We ran RPBE on K2O2 (Cmce) and found that its formation energy is -0.92 eV per atom. In the lab, it shows a formation enthalpy of -496 kJ/mol (298 K).
When In6S7 (P21/m) is calculated with optB88-vdW, the formation energy is -0.60 eV per atom.
When Na2Be4(B2O5)(BO3)2 (P1) is calculated with RPBE, the formation energy is -2.37 eV per atom.
We ran GGA-PBE on Zr2Ga (I4/mcm) and found that its formation energy is -0.47 eV per atom. Experiment gives it a formation enthalpy of -160.2 kJ/mol (powder, high-temperature direct synthesis calorimetry).
We ran r2SCAN, corrected for spin-orbit coupling on HgIn2S4 (Fd-3m) and found that its formation energy is -0.65 eV per atom.
When antifluorite Na2Se is calculated with GGA-PBEsol, the formation energy is -1.04 eV per atom. Measurements on it find a formation enthalpy of -341.4 kJ/mol (298 K).
When chalcopyrite-type ZnGeP2 is calculated with HSEsol, the formation energy is -0.27 eV per atom. Experimentally, it has a formation enthalpy of -96.7 kJ/mol.
We ran BEEF-vdW on Zn2In2S5 (R3m) and found that its formation energy is -0.62 eV per atom.
We ran RPBE on Ba3Ho2P4S16 (Pbcn) and found that its formation energy is -1.13 eV per atom.
We ran optB88-vdW on L12 LuPd3 and found that its formation energy is -0.92 eV per atom.
We ran GGA-PBE on chalcopyrite LiGaTe2 and found that its formation energy is -0.63 eV per atom.
We ran B3LYP on Ba2SmInTe5 (Cmc21) and found that its formation energy is -1.58 eV per atom.
We ran GGA-PBEsol on cotunnite-type ThS2 and found that its formation energy is -2.05 eV per atom. In the lab, it shows a formation enthalpy of -626.3 kJ/mol (298 K).
When alpha-CsCl is calculated with vdW-DF-cx, the formation energy is -2.16 eV per atom. In experiments on CsCl (Pm-3m), the formation enthalpy is -433 kJ/mol (CsCl type, 298 K).
When Ba2GdInSe5 (Cmc21) is calculated with vdW-DF2, the formation energy is -1.72 eV per atom.
When double perovskite Ca2AlNbO6 is calculated with r2SCAN+D3, the formation energy is -3.34 eV per atom.
When rock-salt LiCl (Fm-3m) is calculated with optB88-vdW, the formation energy is -2.09 eV per atom. As measured, LiCl (Fm-3m) has a formation enthalpy of -97.7 kcal/mol (single crystal, 298 K).
We ran GGA-PBE on ThRh3 (Pm-3m) and found that its formation energy is -0.69 eV per atom. In experiments on it, the formation enthalpy is -241 kJ/mol (high-temperature direct synthesis calorimetry).
We ran GGA-PBE on β-GeS2 (P21/c) (remark: it relaxed far from the starting structure) and found that its formation energy is -0.34 eV per atom. In the lab, GeS2 (P21/c) shows a formation enthalpy of -125 kJ/mol (at 298 K, by fluorine bomb calorimetry).
We ran PBE0 on AlB2-type ZrB2 and found that its formation energy is -1.12 eV per atom. Measurements on it find a formation enthalpy of -76.7 kcal/mol, or -1.11 eV/atom (298 K).
We ran revPBE+D3 on GdIr2 (Fd-3m) and found that its formation energy is -0.78 eV per atom. When GdIr2 (Fd-3m) is measured, the formation enthalpy is -210 kJ/mol (powder, direct synthesis calorimetry).
We ran BEEF-vdW on rock-salt BaO and found that its formation energy is -2.63 eV per atom. When BaO (Fm-3m) is measured, the formation enthalpy is -553.5 kJ/mol, or -2.868 eV/atom.
When tetragonal scheelite BiVO4 (I41/a) is calculated with vdW-DF2, the formation energy is -2.24 eV per atom.
When rhombohedral CrBr3 is calculated with r2SCAN+U+rVV10, the formation energy is -1.00 eV per atom. Experiment gives it a formation enthalpy of -432.6 kJ/mol (298.15 K).